Computed values

compound  symmetry  system  lab value  method  remark  result
Lu2PtCoC2  Pmmm, No. 47  -  -  MACE-MPA-0 (machine-learned potential)  -  bulk modulus K 148 GPa
HgAs2O6  P-31m  +2.25% biaxial strain in the (0001) plane  unstrained HgAs2O6 (P-31m): volume = 11.28 Å³/atom (293 K, diffraction)  GGA-PBEsol  -  volume 12 Å3/atom
VRe4  Fmmm, No. 69  -  -  r2SCAN+rVV10  -  N(E) within ~0.2 eV of EF 0.854 states/eV per atom
AuCu2Ti  F-43m, No. 216  -  -  SevenNet-l3i5 (machine-learned potential)  -  formation energy per atom -0.2 eV per atom
W2Ti2Si3Ge  Pmm2  +2% biaxial strain in the (010) plane, other dimensions held  -  SCAN  -  N(E) within ~0.2 eV of EF 0.392 states/eV per atom
Sr2FeTaO6  P4/mmm, No. 123  uniaxial strain ε = +1.6% along [100]  -  SevenNet-0 (machine-learned potential)  -  strain energy Es 2.687 meV/atom; uniaxial stress (+ tensile, − compressive) 4.039 GPa
Fe2HfSi2  Pbcm  -3% biaxial strain in the (100) plane  -  GGA-PBE  -  volume 13 Å3/atom
CO2  Fd-3m  -  CO2 (cubic, Pa-3): density = 1.56 g/cm³ (194 K)  GGA-PBEsol  -  density ρ 2.321 g/cc; mean NN distance 1.367 Å; unit-cell edge length a 6.316 Å; ⟨d⟩ from the C site to its 4 NNs 1.367 Å
rutile titanium(IV) oxide  P4_2/mnm, No. 136  -  smallest direct gap = 3.2 eV (rutile)  GGA-PBE  -  computed Eg^dir 1.785 eV
InTe (indium(II) telluride)  P6_3/mmc, No. 194  -  -  PBE+D3(BJ)  -  C33 37.51 GPa; C44 9.50 GPa; VRH Poisson's ratio 0.262
ordered Sc0.5Al0.5N  P3m1, No. 156  P = 15 GPa  -  GGA-PBE  -  computed Eg^dir 2.249 eV
CaZn2As2  P-3m1, No. 164  -  -  GGA-PBE  -  formation energy per atom -0.7 eV per atom
cubic calcium difluoride  -  biaxial ε∥ = -3%, (001) plane  unstrained CaF2 (Fm-3m): band gap = 12.0 eV  GW (G₀W₀@LDA)  -  computed energy band gap 11.1 eV
TaIrSi  Pnma, No. 62  -  -  GGA-PBE  -  computed energy band gap 0.0 eV
PbSrTi2O6  P4mm, No. 99  -  -  WC  -  volume 12 Å3/atom
LaBiAl2O6  P4_2/mcm, No. 132  biaxial ε∥ = -1%, (001) plane  -  HSE06@PBE  -  computed Eg^dir 4.355 eV
Ti3GaO6  R3, No. 146  -  -  SevenNet-l3i5 (machine-learned potential)  -  lowest q = 0 optical phonon frequency ν_opt (minus sign if imaginary) 127.6 cm-1
Ge2SSe  R-3m  -  -  r2SCAN+rVV10  -  volume 21 Å3/atom
NaCl-type caesium chloride  -  P = 4 GPa  CsCl (Pm-3m) at ambient pressure: band gap = 8.4 eV (approximate, exciton absorption not clearly separated, optical absorption)  PBE0@PBE  -  computed Eg^dir 7.126 eV
Li2TaAsO6  R3, No. 146  -  -  GGA-PBE  -  computed energy band gap 2.7 eV
W3TaS2Se6  P3m1, No. 156  -  -  r2SCAN+rVV10  doubtful: it includes the strain energy of another functional's geometry  formation energy per atom -0.7 eV per atom
TiCu  P-6m2, No. 187  P = 10 GPa  -  GGA-PBEsol  -  N(E) within ~0.2 eV of EF 0.946 states/eV per atom; ⟨vF⟩ 3.200 10⁵ m/s
GaAl2B2N5  R3m  -  -  r²SCAN  -  computed Eg^dir 4.083 eV
Sb2Se2Te  R3m, No. 160  -  -  PET-MAD-S 1.6+D3(BJ) (machine-learned potential)  without LO-TO splitting  ω_max(Γ) 194 cm-1